Calculated properties

compound; symmetry; case; observed; theory; remark; atomic volume [Å³ per atom]
barium tantalum tin oxide Ba2TaSnO6; P4/mmm; -; -; PET-OMat-S (machine-learned potential); -; 15.0
ZnGeTi2O6; R3; -1% biaxial strain in the (0001) plane; -; PBE; -; 11.3
CuAu-ordered InGaP2; P-4m2; -; -; PBE; -; 23.5
hafnium zirconium titanium oxide HfZr2TiO8; Pmm2; external pressure of 10 GPa; -; PBE; -; 10.6
matlockite-type CaFCl; -; biaxial ε_∥ = +3.6%, (100) plane; unstrained CaFCl (P4/nmm): volume = 17.23 Å³/atom (diffraction); r²SCAN; -; 18.0
zirconium chloride ZrCl4; P2/c; external pressure of 6 GPa; ZrCl4 (P2/c) at ambient pressure: volume = 27.82 Å³/atom (diffraction); PBE+D2; -; 22.5
intermetallic RuCu3Al8; C222; biaxial ε_∥ = +1%, (010) plane; -; PET-MAD-S 1.6 (machine-learned potential); -; 15.0
scandium nitride ScN; Fm-3m; uniaxial strain ε = -2% along [111]; unstrained ScN (Fm-3m): volume = 11.46 Å³/atom (diffraction); MACE-MPA-0 (machine-learned potential); -; 11.4
barium silver oxide BaAg2O2; I41/amd; biaxial ε_∥ = +0.5%, (110) plane; -; PBEsol; -; 18.3
Ba2SbTaO6; Fm-3m; at 10 GPa; -; SevenNet-l3i5 (machine-learned potential); -; 14.9
lanthanum yttrium lutetium oxide La2YLuO6; Pm; -; -; PBEsol; -; 14.5
ordered HgS0.5Se0.5; P3m1; uniaxial strain ε = -1% along [0001]; -; PET-OMat-S (machine-learned potential); -; 28.8
In5Ga3P3Sb5; Pm; biaxial ε_∥ = -1.2%, (100) plane; -; PBEsol; -; 28.4
hafnium tin sulfide HfSn3S8; Pmmm; -; -; SevenNet-l3i5 (machine-learned potential); -; 24.3
yttrium scandium nitride YSc2N3; C2/m; biaxial ε_∥ = +3%, (100) plane; -; PBE; -; 13.2
MnP-type NiGe; -; -; volume = 13.40 Å³/atom (diffraction); PBEsol; -; 13.1
wurtzite InAs; P63mc; +2.4% biaxial strain in the (11-20) plane; unstrained InAs (F-43m): volume = 27.79 Å³/atom (diffraction); LDA; -; 28.3
Na2PbSnO4; P-6m2; -; -; PBE; -; 16.6
hafnium tungsten nitride HfWN2; P-6m2; biaxial ε_∥ = +2%, (10-10) plane; -; SevenNet-l3i5 (machine-learned potential); -; 11.5
ordered Ge0.3Si0.7; Cm; biaxial ε_∥ = +2%, (100) plane; -; Tersoff (force field); -; 21.3
indium gallium aluminum oxide In2GaAlO6; R3; -; -; MACE-MPA-0 (machine-learned potential); -; 11.0
potassium lithium copper telluride KLiCu2Te2; P-3m1; -; -; PET-OMAD-S (machine-learned potential); -; 22.5
Si5Ge7; Cm; -; -; GFN1-xTB (tight binding); -; 23.2
molybdenum manganese boride Mo2MnB2; P4/mbm; -; -; MACE-MPA-0 (machine-learned potential); not the ground state; 10.5
zinc-blende Si0.5Ge0.5; -; -; -; PET-MAD-S 1.6 (machine-learned potential); -; 21.4
wurtzite AlN; P63mc; -; volume = 10.43 Å³/atom (diffraction); PW91; -; 10.7
1T-HfSe2; P-3m1; biaxial ε_∥ = +1.5%, (0001) plane; -; SevenNet-0+D3(BJ) (machine-learned potential); -; 24.6
TiWCo6; P4/mmm; -; -; MACE-MPA-0 (machine-learned potential); -; 11.7
InGaPAs; Cm; -2.25% biaxial strain in the (001) plane; -; PBEsol+D3; -; 23.4
α-Co; P63/mmc; -; volume = 11.07 Å³/atom (diffraction); EAM (force field); -; 11.1
magnesium cadmium zinc oxide MgCdZn2O4; Pm; -; -; MACE-MPA-0 (machine-learned potential); -; 14.1
TiSiO4; Cmmm; biaxial ε_∥ = -2%, (001) plane; -; rigid-ion Morse (force field); -; 9.1